DFT results

| Compound | Symmetry | Theory | Result | lab value |
|---|---|---|---|---|
| triclinic Ga₂Zn₂S₅ | P1, No. 1 | HSEsol | calculated least direct gap 2.82 eV; calculated band gap with spin-orbit coupling 2.80 eV; density 3.90 g/cm³; energy above competing phases 35 meV/atom | - |
| Ni2GaO2(BO3) | Pbam | HSE06 | calculated least direct gap 4.82 eV; density 5.54 g/cm³; energy above competing phases -15 meV/atom | - |
| hexagonal ReLa₃O₆Cl₃ | P6₃/m, No. 176 | HSE06 | calculated least direct gap 2.47 eV | - |
| rhombohedral MoMg₃O₆ | R3̄, No. 148 | HSE06 | calculated least direct gap 3.94 eV; calculated band gap with spin-orbit coupling 3.81 eV | - |
| tetragonal HfBa₂O₄ | I4/mmm, No. 139 | HSE06 | calculated least direct gap 5.05 eV; calculated band gap with spin-orbit coupling 4.85 eV | - |
| SiSe2 | I-42d | HSE06 | calculated least direct gap 3.78 eV; calculated band gap with spin-orbit coupling 3.74 eV; density 1.24 g/cm³; energy above competing phases 8 meV/atom | SiSe2 (Ibam): density = 3.65 g/cm³; SiSe2 (phase not stated): band gap = 2.4 eV |
| monoclinic RuOF₂ | C2/c, No. 15 | HSE06 | calculated least direct gap 2.27 eV | - |
| orthorhombic Ta₂Sr₂O₇ | Cmc2₁, No. 36 | HSE06 | calculated least direct gap 4.56 eV | Ta2Sr2O7 (Cmcm): band gap = 4.6 eV |